Simulation summary

r2SCAN+rVV10 gives ferroelectric lithium niobate (R3c, no. 161) an isotropic shear modulus of 70.5 GPa, an isotropic Young's modulus of 177 GPa, an isotropic Poisson's ratio of 0.258, an elastic constant C11 of 215 GPa, an elastic constant C12 of 66.0 GPa and an elastic constant C13 of 73.9 GPa. When it is measured, the shear modulus is 68 GPa, the Young's modulus is 170 GPa, the Poisson's ratio is 0.258 (trigonal, single crystal, 293 K, Hill average of single-crystal constants, adiabatic, resonance), the C11 is 202 GPa (single crystal, 298 K), the C12 is 53 GPa (single crystal) and the C13 is 75 GPa (trigonal, single crystal, 293 K, ultrasonic). r2SCANh gives hexagonal titanium aluminum carbide 312 (P6_3/mmc, no. 194) an isotropic shear modulus of 146 GPa, an isotropic Young's modulus of 343 GPa, an isotropic Poisson's ratio of 0.175, an elastic constant C11 of 400 GPa, an elastic constant C12 of 81.5 GPa and an elastic constant C13 of 73.0 GPa. Measurements on it find a shear modulus of 124 GPa (295 K, pulse-echo ultrasound), a Young's modulus of 301 GPa (polycrystal, coarse-grained) and a Poisson's ratio of 0.2 (295 K, pulse-echo ultrasound). HSE06+D3 predicts that zinc-blende copper(I) chloride (F-43m, no. 216) has an isotropic shear modulus of 9.28 GPa, an isotropic Young's modulus of 26.4 GPa, an isotropic Poisson's ratio of 0.420, an elastic constant C11 of 61.3 GPa, an elastic constant C12 of 51.5 GPa and an elastic constant C13 of 51.5 GPa. When it is measured, the shear modulus is 8.9 GPa, the Young's modulus is 24.8 GPa, the Poisson's ratio is 0.396 (zincblende, Hill average from single-crystal stiffnesses, ultrasonic pulse), the C11 is 45.4 GPa (sphalerite) and the C12 is 36.3 GPa (sphalerite). HSEsol gives brucite magnesium hydroxide (P-3m1, no. 164) an isotropic shear modulus of 43.5 GPa, an isotropic Young's modulus of 104 GPa, an isotropic Poisson's ratio of 0.195, an elastic constant C11 of 176 GPa, an elastic constant C12 of 50.2 GPa and an elastic constant C13 of 13.4 GPa. In the lab, it shows a shear modulus of 33.4 GPa (Brillouin elastic constants), a C11 of 156.7 GPa (brucite, trigonal, single crystal, 300 K, Brillouin scattering), a C12 of 44.4 GPa (brucite (CdI2-type, trigonal), single crystal, 300 K, Brillouin spectroscopy) and a C13 of 12 GPa (brucite, trigonal, single crystal, 300 K, Brillouin scattering). PBE+D3 predicts that hexagonal beryllium aluminum silicate (P6/mcc, no. 192) has an isotropic shear modulus of 72.6 GPa, an isotropic Young's modulus of 191 GPa, an isotropic Poisson's ratio of 0.316, an elastic constant C11 of 291 GPa, an elastic constant C12 of 125 GPa and an elastic constant C13 of 116 GPa. In the lab, it shows a shear modulus of 79.2 GPa (beryl, single crystal, 298 K), a Poisson's ratio of 0.309 (beryl, single crystal, 298 K, sample of density 2.698 g/cm3, Hill average from single-crystal elastic constants, ultrasonic pulse), a C11 of 297.1 GPa (beryl), a C12 of 123.8 GPa (beryl, single crystal, 298 K) and a C13 of 118.5 GPa (hexagonal, single crystal, 298 K). r2SCAN+rVV10 gives forsterite (magnesium orthosilicate) (Pnma, no. 62) an isotropic shear modulus of 85.7 GPa, an isotropic Young's modulus of 212 GPa, an isotropic Poisson's ratio of 0.238, an elastic constant C11 of 210 GPa, an elastic constant C12 of 75.6 GPa and an elastic constant C13 of 72.1 GPa. In the lab, it shows a shear modulus of 80.5 GPa (forsterite), a Young's modulus of 201 GPa (orthorhombic, 293 K, polycrystal average from single-crystal data) and a Poisson's ratio of 0.242 (296 K, quoted from Chung). r2SCAN+D4 gives fluorite-type strontium fluoride an isotropic shear modulus of 35.8 GPa, an isotropic Young's modulus of 92.8 GPa, an isotropic Poisson's ratio of 0.295, an elastic constant C11 of 129 GPa, an elastic constant C12 of 48.8 GPa and an elastic constant C13 of 48.8 GPa. As measured, SrF2 (Fm-3m) has a shear modulus of 34.5 GPa, a Young's modulus of 88 GPa (298 K), a Poisson's ratio of 0.287 (300 K, Hill average of single-crystal elastic constants), a C11 of 124 GPa (single crystal) and a C12 of 45 GPa (cubic, single crystal, 298 K). SCAN gives HfGeO4 (I41/a) an isotropic shear modulus of 106 GPa, an isotropic Young's modulus of 277 GPa, an isotropic Poisson's ratio of 0.312, an elastic constant C11 of 456 GPa, an elastic constant C12 of 189 GPa and an elastic constant C13 of 149 GPa. PBE0 predicts that layered LiCoO2 (R-3m) has an isotropic shear modulus of 104 GPa, an isotropic Young's modulus of 259 GPa, an isotropic Poisson's ratio of 0.243, an elastic constant C11 of 421 GPa, an elastic constant C12 of 108 GPa and an elastic constant C13 of 64.6 GPa. Experiment gives it a shear modulus of 80 GPa (pulse-echo ultrasound), a Young's modulus of 191 GPa (nanoindentation) and a Poisson's ratio of 0.24 (pulse-echo ultrasound). vdW-DF3-opt2 gives tetragonal Ce1 Cu2 Si2 (I4/mmm, no. 139) an isotropic shear modulus of 75.5 GPa, an isotropic Young's modulus of 187 GPa, an isotropic Poisson's ratio of 0.237, an elastic constant C11 of 214 GPa, an elastic constant C12 of 53.2 GPa and an elastic constant C13 of 84.7 GPa. r²SCAN predicts that cubic beryllium telluride (F-43m, no. 216) has an isotropic shear modulus of 42.7 GPa, an isotropic Young's modulus of 103 GPa, an isotropic Poisson's ratio of 0.210, an elastic constant C11 of 101 GPa, an elastic constant C12 of 38.3 GPa and an elastic constant C13 of 38.3 GPa. Experiment gives BeTe (F-43m) a C11 of 89 GPa (film, Raman frequencies of folded acoustic phonons). vdW-DF-cx predicts that silver has an isotropic shear modulus of 34.5 GPa, an isotropic Young's modulus of 94.3 GPa, an isotropic Poisson's ratio of 0.365, an elastic constant C11 of 140 GPa, an elastic constant C12 of 104 GPa and an elastic constant C13 of 104 GPa. In experiments on it, the shear modulus is 30.3 GPa (fcc), the Young's modulus is 78 GPa (approximate), the Poisson's ratio is 0.38 (fcc), the C11 is 124 GPa (single crystal, 300 K) and the C12 is 93 GPa (cubic, single crystal, 298 K, adiabatic). rev-vdW-DF2 predicts that tetragonal Ba1 Mn2 P2 (I4/mmm, no. 139) has an isotropic shear modulus of 50.0 GPa, an isotropic Young's modulus of 127 GPa, an isotropic Poisson's ratio of 0.269, an elastic constant C11 of 150 GPa, an elastic constant C12 of 73.1 GPa and an elastic constant C13 of 65.7 GPa. RPBE predicts that rock-salt silver bromide has an isotropic shear modulus of 5.77 GPa, an isotropic Young's modulus of 16.2 GPa, an isotropic Poisson's ratio of 0.402, an elastic constant C11 of 32.7 GPa, an elastic constant C12 of 25.1 GPa and an elastic constant C13 of 25.1 GPa. In the lab, it shows a shear modulus of 8.8 GPa, a Young's modulus of 25.3 GPa, a Poisson's ratio of 0.398 (rock salt, 298 K, Hill average of single-crystal constants, ultrasonic pulse), a C11 of 56.3 GPa (rock-salt, single crystal, 300 K) and a C12 of 32.8 GPa (rock salt, single crystal). revPBE gives rock-salt BaO (Fm-3m) an isotropic shear modulus of 33.1 GPa, an isotropic Young's modulus of 84.6 GPa, an isotropic Poisson's ratio of 0.277, an elastic constant C11 of 102 GPa, an elastic constant C12 of 43.8 GPa and an elastic constant C13 of 43.8 GPa. When BaO (Fm-3m) is measured, the shear modulus is 36.7 GPa, the Poisson's ratio is 0.287 (rock salt, 296 K, adiabatic, Hill average of single-crystal constants, ultrasonic pulse), the C11 is 126 GPa and the C12 is 50 GPa (experimental value quoted from Madelung's handbook). LDA predicts that tetragonal yttrium nickel borocarbide (I4/mmm, no. 139) has an isotropic shear modulus of 83.6 GPa, an isotropic Young's modulus of 222 GPa, an isotropic Poisson's ratio of 0.327, an elastic constant C11 of 323 GPa, an elastic constant C12 of 164 GPa and an elastic constant C13 of 163 GPa. When it is measured, the C11 is 279.4 GPa (77 K, ultrasonic phase method), the C12 is 143.9 GPa (77 K, ultrasonic phase method) and the C13 is 125 GPa (300 K, ultrasound).